Computed values

- orthorhombic PF₃ (Ama2, No. 40), -0.75% biaxial strain parallel to (100): r2SCAN+D4 (remark: doubtful) hole mass (harmonic mean over directions) 5.029 m_e
- monoclinic GeSbTe₃ (P2₁/m, No. 11), +0.75% shear deformation between [010] and [100]: r2SCAN+rVV10 (remark: doubtful) density of states within about 0.2 eV of the Fermi level 0.532 states/eV per atom
- β-MgMoO4 (C2/m), +1.5% uniaxial strain along [100]: DFT (PBEsol) energy relative to the unstrained cell 0.859 meV/atom, uniaxial stress, positive in tension 1.544 GPa
- tetragonal Na₂MgSnS₄ (I4̄2m, No. 121): DFT (r2SCAN) (remark: without LO-TO splitting) highest zone-center phonon 384 cm⁻¹
- tetragonal TiTa₂Mo (P4/mmm, No. 123): EAM (force field) energy relative to the Fm-3m order -2.278 meV/atom
- trigonal InMnGaBr₆ (P312, No. 149): DFT (LDA) volume 28.7 Å³ per atom
- triclinic C₁₆H₄F₁₀N₄ (P1̄, No. 2): rVV10 volume 10.6 Å³ per atom; vs experiment: volume 10.82 Å³/atom (100 K, diffraction)
- orthorhombic Ag₂CaSiS₄ (Pmn2₁, No. 31): B3LYP theoretical band gap 3.35 eV